Simulation summary

r2SCAN+rVV10 gives V6Si5(110) [Ibam] with a Pt(111) [Fm-3m] overlayer an interfacial work of separation of 5.05 J m-2, a shortest film–substrate distance of 2.31 Å and a work function of Pt minus that of V6Si5 of 0.849 eV. r2SCAN+rVV10 predicts that BaCu2Se2(001) [Pnma] with a Re(0001) [P6_3/mmc] overlayer has a shortest film–substrate distance of 2.53 Å and an interface dipole potential of 0.153 eV. DFT-r2SCAN predicts that monoclinic O6Sr2TaY (space group P2_1/c) has an average volume per atom of 14.1 Å3/atom. In the lab, it shows a volume of 14.04 Å³/atom (293 K, diffraction). r2SCAN+rVV10 predicts that rock salt-structured LiCl(110) with an Ir(001) overlayer (remark: this method failed a lab check: a work of adhesion's change between two substrates) has an interfacial work of separation of 0.800 J m-2, an interfacial work of adhesion (bounded above by 2γ of the metal) of 0.804 J m-2 and a contact angle θ of 141 degrees.